1. KF, (110)-cut slab, thickness ~11 Å, Ag replacing the outermost K atoms: HSE06 calculated E$_g$^dir 4.428 eV
2. 3R-MoS$_2$ [R3m]: PBE+D3(BJ) calculated E$_g$^dir 1.764 eV
3. HfSSe [C2/m], two-dimensional structure, 3-layer slab: HSE06@PBE calculated E$_g$^dir 1.500 eV
4. ordered Ba$_{0.5}$Sr$_{0.5}$F$_2$ [Pmn2$_1$]: HSE06@PBE calculated E$_g$^dir 8.898 eV
5. Ge$_4$H, two-dimensional structure, bromine replacing the outermost hydrogen: MS2 calculated E$_g$^dir 0.355 eV
6. wurtzite AlP, (11$\bar{2}$0) surface, t$_{film}$ = 9.6 Å: HSE06@PBE calculated E$_g$^dir 2.674 eV [measured: bulk AlP (F-43m): smallest direct gap 3.62 eV]
7. KLuS2 [R-3m], (11-20) surface, 4.0 Å film: HSE06@PBE calculated E$_g$^dir 3.989 eV
8. SnS2 [I-42d], (110) surface, 13.6 Å film: PW91 calculated E$_g$^dir 1.546 eV [measured: bulk SnS2 (P-3m1): smallest direct gap 2.88 eV (optical measurement)]
9. KSbO3 [R-3], (11-20) surface, 11.0 Å film: PBEsol calculated E$_g$^dir 2.209 eV
10. PbSbAsO$_6$ [P312], (11$\bar{2}$0) surface, t$_{film}$ = 7.8 Å: HSE06@PBE calculated E$_g$^dir 4.046 eV
11. AlAs, (110)-cut slab, thickness ~12 Å, Sb replacing the outermost As atoms: LDA calculated E$_g$^dir 0.955 eV
12. PbSnS$_2$ [R$\bar{3}$m], (11$\bar{2}$0) surface, t$_{film}$ = 8.4 Å: HSEsol calculated E$_g$^dir 1.790 eV
13. LiBiO3 [R-3c]: PBEsol calculated E$_g$^dir 0.710 eV [measured: LiBiO3 (Pccn): optical gap 1.7 eV (diffuse reflectance)]
14. KH [Fm$\bar{3}$m], (001) surface, t$_{film}$ = 16.8 Å: optB88-vdW (remark: doubtful) calculated E$_g$^dir 3.558 eV
15. In$_2$S$_3$ [R$\bar{3}$m], two-dimensional structure, 2-layer slab: HSE06 calculated E$_g$^dir 1.999 eV [measured: bulk In2S3 (β, tetragonal, spinel type, I41/amd): smallest direct gap 2.03 eV]
16. ordered In$_{0.4}$Al$_{0.6}$As [R3m], (11$\bar{2}$0) surface, t$_{film}$ = 8.3 Å: PBEsol calculated E$_g$^dir 1.388 eV
17. Ga$_3$Al$_2$P$_2$As$_3$ [Imm2]: HSE06@PBE calculated E$_g$^dir 2.025 eV
18. MgGeO$_3$ [C2/m], (001) surface, t$_{film}$ = 22.9 Å: PBE0 calculated E$_g$^dir 3.792 eV [measured: bulk MgGeO3 (Pbca): optical gap 5.68 eV (polycrystal, 295 K, diffuse reflectance)]
19. antipolar orthorhombic HfO$_2$, (001) surface, t$_{film}$ = 5.0 Å: PBEsol calculated E$_g$^dir 3.302 eV [measured: bulk HfO2 (monoclinic, P21/c): smallest direct gap 5.61 eV (powder, 300 K, diffuse reflectance)]
20. TiSiO4 [Imm2], (110) surface, 14.6 Å film: HSE06 calculated E$_g$^dir 1.962 eV
21. InGaAlAs$_3$ [P3m1], (11$\bar{2}$0) surface, t$_{film}$ = 6.2 Å: HSE06 calculated E$_g$^dir 1.294 eV
22. NaYF$_4$ [R$\bar{3}$m], (11$\bar{2}$0) surface, t$_{film}$ = 5.9 Å: PBE0@PBE calculated E$_g$^dir 8.839 eV
23. scheelite ZrGeO$_4$, (001) surface, t$_{film}$ = 10.5 Å: HSE06@PBE calculated E$_g$^dir 5.944 eV
24. Si$_3$Ge$_2$Sn [Imm2], (010) surface, d$_{slab}$ = 6.0 Å, hydrogen termination: PW91 calculated E$_g$^dir 1.086 eV
25. Ga5P2As3 [Cm], (010) surface, 7.9 Å film: HSE06@PBE (remark: doubtful: the k-points may have missed a band edge, or a crossing of bands) calculated E$_g$^dir 1.952 eV [measured: bulk GaAs0.6P0.4 (alloy, F-43m): band gap 1.91 eV (300 K)]
26. Ga2SiTe [P3m1], (11-20) surface, 4.1 Å film: HSE06+D3(BJ) calculated E$_g$^dir 2.192 eV
27. Au$_2$O$_3$ [Fdd2], (010) surface, t$_{film}$ = 6.4 Å: PBE+D4 (remark: doubtful: the gap is so narrow that the bands may be crossed or inverted) calculated E$_g$^dir 0.177 eV
28. SiC [P$\bar{6}$m2], (11$\bar{2}$0) surface, t$_{film}$ = 6.2 Å: PBEsol calculated E$_g$^dir 0.872 eV [measured: bulk SiC (3C, F-43m): smallest direct gap 6.0 eV (298 K)]
29. GaSBr [Pmmn], sheet, 2 layers: PBE0@PBE calculated E$_g$^dir 3.071 eV
30. GeSb$_2$Te$_4$ [R3m]: vdW-DF2 calculated E$_g$^dir 0.369 eV
31. β-Si$_3$N$_4$ [P6$_3$/m], (0001) surface, t$_{film}$ = 5.9 Å: WC calculated E$_g$^dir 2.200 eV [measured: bulk Si3N4 (Fd-3m): band gap 5.05 eV]
32. BiCuSeO [P4/nmm], (100) surface, t$_{film}$ = 7.7 Å: HSE06 calculated E$_g$^dir 1.309 eV